Simulation summary

Cd2GaF7 (space group P21/c) was studied in DFT-r2SCAN, where its shear modulus equals 22 GPa and its Young's modulus equals 59 GPa.
Within DFT (LDA), cadmium peroxide (space group Pnnm) is found to have a density of 6.61 g/cm³ and an energy above competing phases of 166 meV/atom.
Dy2 O7 Pb2 (space group Fd-3m) was studied in DFT-r2SCAN, where its volume equals 13.7 Å³/atom.
Within G₀W₀@r²SCAN, with spin-orbit coupling where it matters, at 300 K, α-germanium telluride (start: r²SCAN, carriers: holes) is found to have a density-of-states mass of the holes by G0W0 of 0.81 mₑ.
Ge4 Ru4 Sc1 (space group I4/mmm) was studied in DFT-r2SCAN, where its density equals 8.82 g/cm³, its energy above competing phases equals 109 meV/atom, its cohesive energy equals 5.33 eV/atom and its states at Fermi level equals 0.33 per eV per atom.
Within r²SCAN+rVV10, As8 O12 S10(113) surface (space group Cm) is found to have a surface energy of 0.11 J/m2.
Within G₀W₀@r²SCAN, lithium gallate (space group Cm) is found to have an electrons' onset of fast impact ionisation by G0W0 of 13.7 eV, a lifetime of electrons 15 eV above the conduction bottom by G0W0 of 5.55 fs and a calculated band gap by G0W0, as the ionisation rates use it of 4.50 eV. Experiment gives LiGaO2 (Pna21) a band gap of 5.6 eV (powder, optical band gap).
Within DFT-HSE06, neodymium dititanate (space group P21) (remark: 4f levels left out) is found to have a calculated least direct gap of 4.54 eV.
H1 Mo1 V2 (space group I-4m2) was studied in DFT-r2SCAN, where its magnetic moment equals 0.00 μB/atom.
Within DFT-r2SCAN, 4Ha-tantalum diselenide is found to have a contrast of the reflectance between polarisations at 633 nm of 2 points.
Within Boltzmann equation in PET-MAD, on a structure that the potential relaxed and DFT didn't, GeTe2 (space group I-42d) (temperature: 300) is found to have a share of the lattice thermal conductivity that is tunnelling between modes at 300 K by the Boltzmann equation in a learned potential of 30.49 %, a share of the heat-carrying phonons' scattering that is by four-phonon collisions at 300 K by the Boltzmann equation in a learned potential of 26.6 %, a free path beyond which half of the heat is carried at 300 K by the Boltzmann equation in a learned potential of 11.0 nm, a lattice thermal conductivity along a at 300 K by the Boltzmann equation in a learned potential of 0.16 W/(m K), a lattice thermal conductivity along b at 300 K by the Boltzmann equation in a learned potential of 0.16 W/(m K) and a lattice thermal conductivity along c at 300 K by the Boltzmann equation in a learned potential of 0.20 W/(m K).
Within DFT-PBEsol, F1 O4 Ti3 (space group Cmcm) is found to have a formation energy of -2.91 eV/atom.